First-principles data

Q: What does HSEsol give for the (001) surface of Zr₃CoSi₂ (Pnma) (10.3 Å film)?
A: The calculated band gap is 0.00 eV.

Task: estimate the PET-OMAD-S (machine-learned potential) result for the (110) surface of YScAuAg (P4mm) (9.7 Å film).
Answer: surface energy 1.02 J/m2

Q: What does r2SCAN give for the (010) surface of TiRu₃Al₂ (Cmmm) (19.0 Å film)?
A: The work function is 4.72 eV.

Q: What does PBEsol give for a neutral boron vacancy defect in CsBC₄N₄ (C2/c) (40-atom cell)?
A: The net spin moment of the cell is 1 μB and the largest spin moment on one atom is 0.086 μB.

Q: What does r2SCAN give for a neutral zinc-on-vanadium antisite in VZn₇ (Fm-3m) (32-atom cell, V-rich) (remark: doubtful: the cells may be in different spin or electronic states, so their differences needn't come from the stated change)?
A: The formation energy is 0.70 eV.

Q: What does r2SCAN give for Sc₃InZn₂N₂ (Amm2)?
A: The density of states within about 0.4 eV of the Fermi level is 0.452 states/eV per atom.

Task: estimate the r2SCAN+D3(BJ) result for a 2D sheet of H₄NI (P4/nmm) (1 layer).
Answer: electron affinity 1.90 eV

Q: What does PBEsol give for CoNi₄O₈ (C2/m) (remark: doubtful)?
A: The largest spin moment on one atom is 1.162 μB.

Task: estimate the TM result for the (100) surface of NbNiAs (Pnma) (12.5 Å film).
Answer: work function 4.89 eV

Q: What does LDA give for a neutral native hafnium interstitial in Hf₃GaC (Cmcm) (30-atom cell)?
A: The density of states within about 0.4 eV of the Fermi level is 0.538 states/eV per atom.

Q: What does HSE06 give for MnCoFe6Pt2Ni6 (Cm) (remark: doubtful: it includes the strain energy of another functional's geometry)?
A: The energy of mixing from MnFe3PtNi3 and CoFe3PtNi3 in the Cm structure is -15.56 meV/atom.

Q: What does HSE06 give for A15 Cr₃Rh?
A: The density of states within about 0.4 eV of the Fermi level is 0.943 states/eV per atom.

Q: What does r2SCAN+D3(BJ) give for a neutral zirconium-on-hafnium antisite (site 1 of 3) in Hf₃Zr₂SSe₉ (P3m1) (45-atom cell)?
A: The mean outward shift of the defect site's first shell of neighbours is 0.020 Å and the largest shift of a host atom is 0.028 Å.

Task: estimate the HISS result for a neutral strontium-on-iodine antisite in KSrBrI₂ (Cmcm) (30-atom cell).
Answer: calculated widest gap near the Fermi level 3.177 eV, net spin moment of the cell 1 μB and largest spin moment on one atom 0.168 μB

Q: What does HSE06 give for TiPt2 (Immm)?
A: The density of states within about 0.2 eV of the Fermi level is 0.385 states/eV per atom and the mean Fermi velocity is 5.917 10⁵ m/s.

Task: estimate the HSE06 result for a (11-20)-oriented film of MgSc₂Au₄In (about 12 Å thick ({110} on the underlying cubic axes), with Sn for the outermost In).
Answer: work function 3.97 eV

Q: What does r2SCAN+SOC give for a neutral V vacancy in Nb4VC2N3 (Amm2) (50-atom cell)?
A: The density of states within about 0.4 eV of the Fermi level is 0.442 states/eV per atom.

Q: What does LDA give for the (10-10) surface of HfNiGe (P6₃mc) (14.0 Å film)?
A: The density of states within about 0.2 eV of the Fermi level is 0.481 states/eV per atom.

Q: What does PBEsol give for Zr₂Nb₂C₃ (C2/m)?
A: The elastic Debye temperature is 615.5 K.

Q: What does r2SCAN give for a sulfur-on-oxygen substitution in SrCu₂O₄ (I4₁/a) (1 in 16)?
A: The substitution energy is 2.23 eV.

Task: estimate the PET-OMat-S (machine-learned potential) result for LaPt₂SnP (P4/nmm).
Answer: volume 20.7 Å³/atom

Q: What does LDA give for a substitutional calcium impurity in Au (Fm-3m) (6.25% Ca)?
A: The density of states within about 0.4 eV of the Fermi level is 0.295 states/eV per atom.

Task: estimate the rVV10 result for NbReS₄ (P-1).
Answer: volume 19.6 Å³/atom

Task: estimate the optB88-vdW result for a neutral hafnium vacancy defect in HfZrV₄ (F-43m) (24-atom cell).
Answer: density of states within about 0.4 eV of the Fermi level 1.428 states/eV per atom

Task: estimate the BLYP result for the (101) surface of Ru₂Al₃ (I4/mmm) (12.0 Å film).
Answer: density of states within about 0.2 eV of the Fermi level 0.408 states/eV per atom

Task: estimate the r2SCAN result for the (110) surface of SrB₆ (Pm-3m) (5.9 Å film).
Answer: surface energy 2.94 J/m2

Q: What does vdW-DF2 give for a platinum-on-palladium substitution (13-fold site) in Pd₃B (Pnma) (1 in 24)?
A: The density of states within about 0.4 eV of the Fermi level is 0.381 states/eV per atom.

Q: What does optB88-vdW give for Ti₅AuIn₄ (P4/mmm)?
A: The density of states within about 0.4 eV of the Fermi level is 0.933 states/eV per atom.

Q: What does HSE06 give for an arsenic-on-sulfur substitution (site 1 of 2) in BaCu₂GeS₄ (P3₁21) (1 in 36)?
A: The calculated widest gap near the Fermi level is 1.306 eV, the calculated gap between filled and empty levels is 0.810 eV, the net spin moment of the cell is 1 μB and the largest spin moment on one atom is 0.288 μB.
When undoped BaCu2GeS4 (P3121) is measured, the band gap is 2.47 eV (powder).

Task: estimate the SOGGA result for a manganese-on-titanium substitution (next to 4 Pd and 4 Ti) in Ti₂PdZn (F-43m) (1 in 16) (remark: doubtful: it includes the strain energy of another functional's geometry).
Answer: substitution energy 0.64 eV

Task: estimate the vdW-DF-cx result for Si substituting for Bi in KBiO2 (C2/c) (1 in 8) (remark: doubtful: it includes the strain energy of another functional's geometry).
Answer: substitution energy -2.77 eV

Q: What does r2SCAN give for the (11-20) surface of C40 TaGe₂ (4.1 Å film) (remark: doubtful)?
A: The density of states within about 0.2 eV of the Fermi level is 0.495 states/eV per atom.